How well do first-principles methods describe Heusler Rh2MnGe (Fm-3m)?

Lattice constant a: expt.: 5.993 Å (L21, 298 K); 6.04 Å (L2_1 Heusler, X-ray powder diffraction); 6.03 Å (L2_1 Heusler) | calculated: B3LYP 6.13 Å; DFT (PBEsol) 5.994 Å; PBE0 6.039 Å; r2SCAN+D3 6.009 Å; r2SCAN0 6.017 Å; HSE06+D3 5.965 Å; DFT (r2SCAN) 6.036 Å; r2SCAN+rVV10 6.016 Å; DFT (PBE) 6.075 Å; MS2 6.008 Å; hybrid DFT (HSE06) 6.04 Å; r2SCANh 6.029 Å; LAK 6.132 Å; SCAN 6.011 Å
Net moment: expt.: 1.16 μB/atom | calculated: LAK 1.259 μB/atom; DFT (PBEsol) 1.162 μB/atom; PBE0 1.265 μB/atom; DFT (r2SCAN) 1.252 μB/atom; r2SCAN+D3 1.252 μB/atom; B3LYP 1.265 μB/atom; PW91 1.166 μB/atom; RPBE 1.178 μB/atom; hybrid DFT (HSE06) 1.265 μB/atom; WC 1.175 μB/atom; SCAN 1.255 μB/atom; r2SCAN+rVV10 1.252 μB/atom; HSE06+D3 1.265 μB/atom; DFT (PBE) 1.183 μB/atom